DFT results

DFT (PBE) gives the (11-20) surface of FePd (R-3m) (9.5 Å film) a surface energy γ of 1.66 J/m².
r2SCAN meta-GGA gives the (010) surface of ZrPtSi2 (Pmc21) (20.8 Å film) a theoretical E_gap of 0.00 eV.
DFT (PBEsol) gives the (110) surface of SiCO4 (C2221) (13.3 Å film) an IP of 8.62 eV.
PBE+D3 gives cinnabar mercuric telluride a theoretical largest energy gap near the Fermi level of 0.265 eV and a theoretical highest occupied to lowest unoccupied eigenvalue gap of 0.265 eV. As measured, HgTe (zincblende, F-43m) has a band gap of 0.0 eV (298 K, zero-gap, direct).
SCAN gives the (010) surface of Co2Ag2Al3 (Cm) (4.3 Å film) (remark: doubtful: it includes the strain energy of another functional's geometry) a surface energy γ of 1.87 J/m².
r2SCAN meta-GGA predicts that a substitutional lithium dopant (site 1 of 2) in graphite (carbon) (P63/mmc) (3.57% Li) (remark: doubtful: the cell's symmetry or starting geometry may have kept it from a lower structure) has a net spin magnetisation per cell of 3 μB and a maximum atom-resolved spin moment of 0.308 μB.
r2SCAN meta-GGA predicts that a sheet of tetragonal Ni2SeTe (P4mm) (1 layer) has an electronic DOS in a window of about ±0.2 eV centered on the Fermi energy of 1.197 states/eV per atom.
DFT (PBE) predicts that monoclinic Hf2GeSi3N8 (Pm) has an average distance d_avg from Hf to the 4 nearest atoms of 2.011 Å.
SCAN predicts that N substituting for O (site 2 of 3) in Ta2O5 (C2/m) (1 in 20) has a net spin magnetisation per cell of 1 μB and a maximum atom-resolved spin moment of 0.571 μB.
TPSS predicts that tetragonal CaPd2Si2 (I4/mmm) has an electronic DOS in a window of about ±0.4 eV centered on the Fermi energy of 0.507 states/eV per atom.
PBE+D3(BJ) gives a sheet of HfSSe (C2/m) (3 layers) an IP of 5.66 eV.
DFT-LDA gives cubic strontium titanium oxide a volume of 11.5 A^3/atom. In experiments on it, the volume is 11.91 Å³/atom (diffraction).
r2SCAN meta-GGA gives tetragonal InGaTe5 (I-4) a formation enthalpy of -0.31 eV/atom.
DFT (PBE) predicts that a substitutional antimony impurity at the tin site in a sheet of ZrSn2S6 (1 in 6) has a vacuum work function of 6.04 eV.
DFT (PBE) predicts that a (1 0 0) slab of orthorhombic TaWN2 (Imm2) (4.4 Å film) has an average distance from each atom to its closest neighbor of 2.108 Å, a vertical distance between the film's topmost and bottommost nuclei of 2.781 Å and a shortest interatomic distance of 2.079 Å.
revPBE gives a (0 0 1) slab of cubic SiS2 (silicon(IV) sulfide) (Pa-3) (5.7 Å film) (remark: doubtful: the cells may differ in a second way, such as a distortion that only some of them made, so their differences needn't come from the stated change) a theoretical lowest direct bandgap of 1.127 eV.